Task: estimate the PET-OMAD-S (machine-learned potential) result for 4H-Ag (space group P63/mmc, #194) (+1% isotropic strain within the (0001) plane).
Answer: V/N 16.8 Å3/atom
Experimentally, unstrained Ag (P63/mmc) has a volume of 18.04 Å³/atom (diffraction).

Task: estimate the r2SCAN+D3(BJ) result for Ag2HgSnS2Se2 (space group C2, #5).
Answer: V/N 25.8 Å3/atom

Task: estimate the GGA-PBEsol result for Nb3MoW (space group Cmcm).
Answer: V/N 16.6 Å3/atom

Task: estimate the MS0 result for La3Hg2 (space group I4/mmm, #139).
Answer: V/N 29.9 Å3/atom

Q: What does rVV10 give for Si2Te (space group Cmcm, #63) (under 2 GPa pressure)?
A: The V/N is 25.3 Å3/atom.

Q: What does PET-OMat-S (machine-learned potential) give for scheelite-type BaMoO4 (space group I41/a, #88) (+0.75% isotropic strain within the (001) plane)?
A: The V/N is 17.5 Å3/atom.
When unstrained BaMoO4 (I41/a) is measured, the volume is 16.67 Å³/atom (298 K, diffraction).

Q: What does r²SCAN give for Fe5Sn (space group Cmmm, #65)?
A: The V/N is 13.3 Å3/atom.

Q: What does r2SCAN+D3(BJ) give for Ba2ZnSeO6 (space group Fm-3m, #225) (+2.4% isotropic strain within the (001) plane)?
A: The V/N is 12.8 Å3/atom.

Task: estimate the r²SCAN result for Cs2Ti2O5 (space group C2/m, #12).
Answer: V/N 18.0 Å3/atom

Q: What does r²SCAN give for BaPbSSe (space group R3m, #160)?
A: The V/N is 31.4 Å3/atom.

Task: estimate the GGA-PBEsol result for CaAuAs (space group P-62m, #189).
Answer: V/N 20.4 Å3/atom

Q: What does r²SCAN give for Ti2Bi5S12 (space group C2/m, #12)?
A: The V/N is 24.2 Å3/atom.